First-principles data

- chalcopyrite copper aluminium ditelluride: BEEF-vdW length of lattice vector a 6.149 Å, unit-cell parameter c 12.148 Å; vs experiment: a = 5.96 Å (chalcopyrite, 300 K)
- chalcopyrite manganese germanium diarsenide: r²SCAN+D4 length of lattice vector a 5.801 Å, unit-cell parameter c 11.010 Å
- Pt2B (P6_3/mmc, hexagonal): PBE0 length of lattice vector a 2.913 Å, unit-cell parameter c 10.344 Å
- lanthanum(III) phosphate (LaPO4) (P2_1/c, monoclinic): LDA length of lattice vector a 6.414 Å, lattice parameter b 6.988 Å, unit-cell parameter c 8.173 Å, lattice angle β 126.57 degrees; vs experiment: a = 6.839, b = 7.075, c = 6.508 Å (monazite, P21/n setting, powder XRD, on the paper's own axes)
- ZnSc2S4 (Fd-3m): BLYP length of lattice vector a 10.703 Å; vs experiment: a = 10.483 Å (spinel)
- LaIr3 (R-3m): revPBE+D3 length of lattice vector a 5.336 Å, unit-cell parameter c 26.364 Å; vs experiment: a = 5.32, c = 26.34 Å (rhombohedral PuNi3 type, hexagonal setting, diffraction)
- C40 TaSi2 (P6422): MS2 length of lattice vector a 4.764 Å, unit-cell parameter c 6.543 Å; vs experiment: a = 4.784 Å (hexagonal)
- cubic nickelous oxide: r²SCAN+U length of lattice vector a 4.183 Å; vs experiment: a = 4.17 Å (powder XRD)